In the lab, CuInS2 (I-42d) shows a formation enthalpy of -221.7 kJ/mol. We ran r2SCAN+rVV10 on chalcopyrite CuInS2 (I-42d) (remark: doubtful: it includes the strain energy of another functional's geometry) and found that its heat of formation is -0.7 eV/atom.